Computed values

With LAK, we obtain for B1 CsH a K$_{0}$ of 11 GPa. Measurements on it find a bulk modulus of 8 GPa (NaCl structure).
With vdW-DF-cx, we obtain for delta-NTa (Fm-3m) a lattice constant a of 4.386 Å. In the lab, NTa (Fm-3m) shows a = 4.336 Å (δ, fcc).
With LAK, we obtain for Nb4AlC3 (P63/mmc) a c$_{33}$ of 355 GPa, a c$_{44}$ of 164 GPa and a c$_{66}$ of 153 GPa.
Calculations on pyrite-type RuSe$_{2}$ with GGA-PBE yield a lattice constant a of 5.998 Å. Experimentally, RuSe2 (Pa-3) has a = 5.93 Å (C2 (pyrite type), diffraction).
Calculations on InLa$_{4}$S$_{9}$Sb (P4$_{1}$2$_{1}$2) with B3LYP (remark: it relaxed far from the starting structure) yield a lattice constant a of 10.650 Å and a lattice parameter c of 28.789 Å. Experiment gives it a = 10.273, c = 28.312 Å (293 K, diffraction).
With r2SCAN0, we obtain for cubic GaS$_{8}$V$_{4}$ a total magnetic moment per atom of 0.54 μB/atom. In the lab, it shows a saturation moment per atom of 0.062 μB.
Calculations on Ru$_{3}$Sn$_{7}$ (Im-3m) with r2SCAN+D4 yield an E$_{f}$ of -0.20 eV per atom.
With BEEF-vdW, we obtain for Br$_{8}$Nb$_{3}$ (R-3m) an average volume per atom of 28.3 Å^3/atom. Experiment gives it a volume of 25.64 Å³/atom (diffraction).